zinc blende AlP (F-43m), ε_biax = +0.75% in the (001) plane / DFT-HSE06 / calculated band gap: 2.3 eV [experimental value: unstrained AlP (F-43m): band gap = 2.45 eV (300 K, indirect absorption edge)]
InTe (P6₃/mmc) / PBEsol+D3 / calculated band gap: 0.2 eV [experimental value: InTe (P63/mmc): band gap = 2.1 eV (film, 1 layer, scanning tunnelling spectroscopy)]